Simulation summary

At the PBEsol level, orthorhombic barium metatitanate shows an average electron effective mass of 0.70 m0. When BaTiO3 (P4mm) is measured, the electron mass is 6.5 m_e.
According to PBE+D3(BJ), S3SeW2 [P3m1] (+3% uniaxial strain parallel to [11-20]) has a calculated energy gap of 0.8 eV.
At the RPBE level, Au [Fm-3m] shows a D(E) averaged from about 0.2 eV below to about 0.2 eV above EF of 0.285 states/eV per atom, a ⟨vF⟩ of 13.66 10⁵ m/s, a VRH shear modulus G of 30.02 GPa, a polycrystalline Young's modulus (Hill) of 84.46 GPa, an elastic stiffness coefficient c11 of 169.6 GPa and an elastic stiffness coefficient c12 of 141.8 GPa. In the lab, Au (Fm-3m) shows a shear modulus of 28.5 GPa (polycrystal, hard drawn), a Young's modulus of 79 GPa (fcc), a C11 of 192.44 GPa (single crystal, 296.5 K) and a C12 of 157 GPa (fcc, single crystal, 298 K).
According to LDA, AlInN4Sc2 [P2/m] (remark: doubtful) has a mh* (harmonic average over directions) of 0.446 m0.
According to PBE, CN3Ti4 [Cmmm] has an average volume per atom of 10 Å^3/atom.
According to rigid-ion Morse (force field), Mg2O8Ti3 [P6_3mc] (+1.5% uniaxial strain parallel to [0001]) has an elastic strain energy of 1.092 meV per atom and a uniaxial tensile stress (negative in compression) of 2.108 GPa.
At the GLLB-SC level, Be3Mg3S8Zn2 [C2/m] (under an applied pressure of 8 GPa) shows an average electron effective mass of 0.41 m0.
According to LDA (VWN), Si2CGe [P-4m2] (-2% biaxial strain in the (001) plane) has a calculated energy gap of 0.0 eV.
At the HSE06 level, As3B4Sb [P-43m] shows a calculated energy gap of 1.7 eV.
At the PET-OMat-S (machine-learned potential) level, Co3Ge2SiTa3 [P-6] shows a lowest zone-centre optic mode frequency (negative when imaginary) of 62.36 cm⁻¹.
At the MACE-MPA-0 (machine-learned potential) level, GeRu6Si2 [P-62m] shows a bulk modulus of 253 GPa.
At the r2SCAN level, GeRu4Si3 [Pm] (remark: doubtful: it includes the strain energy of another functional's geometry) shows an E_form of -0.5 eV atom⁻¹.
According to PBEsol, CuSbSeTe [R3m] has an E_form of -0.1 eV atom⁻¹.
At the HSE06@PBE level, GeN8Si5 [Pm] (-1.6% isotropic strain within the (001) plane) shows a calculated smallest valence-to-conduction band gap at the same k-point of 5.868 eV.
At the rev-vdW-DF2 level, plumbous bromide [Pnma] (+2% uniaxial deformation along [100], cell otherwise fixed) shows an elastic strain energy of 0.955 meV per atom and a uniaxial tensile stress (negative in compression) of 0.478 GPa.
At the SevenNet-0 (machine-learned potential) level, Ga5P4Pb [R3m] shows a VRH shear modulus G of 14.80 GPa, a polycrystalline Young's modulus (Hill) of 40.68 GPa, an elastic stiffness coefficient c11 of 80.25 GPa, an elastic stiffness coefficient c12 of 40.63 GPa, an elastic stiffness coefficient c13 of 39.73 GPa and an elastic stiffness coefficient c33 of 84.21 GPa.
At the PBEsol level, CrGe2Y [Cmcm] shows a D(E) averaged from about 0.2 eV below to about 0.2 eV above EF of 0.655 states/eV per atom, a spin polarization around the Fermi energy of -4.21 % and a largest atomic spin magnetic moment of 2.315 μ_B.
According to PET-MAD-S 1.6+D3(BJ) (machine-learned potential), In2SSe [P-6m2] (+2% isotropic strain within the (0001) plane) has an elastic strain energy of 5.925 meV per atom and a direction-averaged in-plane stress σip (positive for tension) of 1.633 GPa.
According to PBEsol, LiMnSb2 [P4/nmm] has an average volume per atom of 21 Å^3/atom.
According to AM05, MoTi [Cmmm] ([100]–[010] shear strain: +3.6%) (remark: without LO-TO splitting) has a highest Γ-point phonon frequency of 241 cm⁻¹.
At the AM05 level, 4H-metallic silver [P6_3/mmc] (input structure in space group P63/mmc) shows an average volume per atom of 17 Å^3/atom. As measured, Ag (P63/mmc) has a volume of 18.04 Å³/atom (diffraction).
At the GFN1-xTB (tight binding) level, GeSi [P3m1] (+3% isotropic strain within the (0001) plane) shows an elastic strain energy of 19.38 meV per atom and a direction-averaged in-plane stress σip (positive for tension) of 4.197 GPa.
According to PBE, AlInN3Sc [Imm2] (-0.5% uniaxial strain parallel to [001]) has a calculated energy gap of 1.9 eV.
According to r2SCAN, a free-standing 2D crystal of tungsten(IV) sulfide has an ionisation energy of 5.9 eV.